Calculated properties

MgSb2O6 (magnesium antimonate) in P42/mnm, +3% isotropic strain within the (001) plane by PBE (remark: without LO-TO splitting) => highest zone-center phonon 697 cm⁻¹
Ge2ZrTiO6 in I4mm by mBJ => electron effective mass 0.44 electron masses
NaScSe2O6 in Pnma, +4.5% shear deformation between [010] and [100] by HSE06 => calculated band gap 5.33 eV; vs measured: unstrained NaScSe2O6 (Pnma): optical gap = 5.5 eV (298 K, UV-vis diffuse reflectance)
K2TaNbO6 (potassium tantalum niobium oxide) in Pm, -4.5% isotropic strain within the (001) plane by PBEsol => longest distance from K to its first shell of neighbours 3.285 Å, strain normal to the (001) plane 14.16 %
TaCo2Al in P4/mmm by LDA => density of states within about 0.2 eV of the Fermi level 1.062 states/eV per atom, mean Fermi velocity 2.676 10⁵ m/s, largest spin moment on one atom 0.000 μB; vs measured: TaCo2Al (Fm-3m): ordered moment = 0.75 μB (for Co)
CsAlSiO4 in P1 by RPBE (remark: doubtful: it includes the strain energy of another functional's geometry) => energy relative to the Pna21 order 58.17 meV/atom
hcp cadmium, -4.5% isotropic strain within the (10-10) plane by r2SCAN (remark: doubtful) => density of states within about 0.2 eV of the Fermi level 0.324 states/eV per atom, mean Fermi velocity 12.74 10⁵ m/s, energy relative to the unstrained cell 22.89 meV/atom, mean in-plane stress, positive in tension -2.381 GPa
FeCoPdRh in Pmmm, on the lattice of FeCoPdNi by PBEsol => density of states within about 0.2 eV of the Fermi level 1.040 states/eV per atom, mean Fermi velocity 3.146 10⁵ m/s, spin polarisation near the Fermi level -3.99 %, largest spin moment on one atom 2.763 μB
MgCd3O4 in P3m1 by PBEsol => volume 15.2 Å³ per atom
BaPd2Sb2 (barium palladium antimonide) in P4/mmm, keeping the BaPd2As2 lattice by PET-OMat-S (machine-learned potential) (remark: doubtful: it relaxed to a cell whose proportions differ from the given one's by over 8%) => lowest optical phonon at the zone centre (negative if imaginary) 74.49 cm⁻¹
InGa3P4 (indium gallium phosphide) in R3m by MACE-MPA-0 (machine-learned potential) => volume 22.3 Å³ per atom
HfPd in Cmcm, on the lattice of HfAl by r2SCAN => lowest optical phonon at the zone centre (negative if imaginary) 82.88 cm⁻¹
SiC (silicon carbide) in I212121 by r2SCAN => bulk modulus 190 GPa; vs measured: SiC (β (cubic), F-43m): bulk modulus = 224 GPa
FePtNi6 in Cmcm, +0.75% biaxial strain in the (010) plane by PBEsol => longest distance from Fe to its first shell of neighbours 2.529 Å, strain normal to the (010) plane -0.550 %
Sc4Al3N7 (scandium aluminum nitride) in R-3m by PBEsol => calculated smallest direct gap 1.461 eV
MoP2 (molybdenum diphosphide) in P63/mmc by PET-OMAD-S (machine-learned potential) (remark: without LO-TO splitting) => highest zone-center phonon 538 cm⁻¹
MnRuGa2 in P4/mmm by MS2 => density of states within about 0.2 eV of the Fermi level 0.438 states/eV per atom, mean Fermi velocity 4.365 10⁵ m/s, spin polarisation near the Fermi level -24.24 %, largest spin moment on one atom 2.712 μB
SrHfSb2Te2 in P4mm by r2SCAN => lowest optical phonon at the zone centre (negative if imaginary) 47.00 cm⁻¹
MoWS4 in C2/m, +1% biaxial strain in the (100) plane by GFN1-xTB (tight binding) => electron effective mass 0.76 electron masses
RbCl (rubidium chloride) in Pm-3m, +1.2% isotropic strain within the (110) plane by HSE06@PBE => calculated smallest direct gap 6.435 eV; vs measured: unstrained RbCl (Fm-3m): band gap = 8.5 eV
TiMoN2 in P-6m2 by MACE-MPA-0 (machine-learned potential) => lowest optical phonon at the zone centre (negative if imaginary) -118.2 cm⁻¹
Fe3GeS4O in P-6m2 by PET-OMat-S (machine-learned potential) => volume 18.6 Å³ per atom
PtPd3SiGe3 in Pm by MACE-MPA-0 (machine-learned potential) => lowest optical phonon at the zone centre (negative if imaginary) 68.04 cm⁻¹
PbSnTe2 in P4/mmm, +2.4% uniaxial strain along [001], other dimensions held by vdW-DF-cx => energy relative to the unstrained cell 6.753 meV/atom, uniaxial stress, positive in tension 2.614 GPa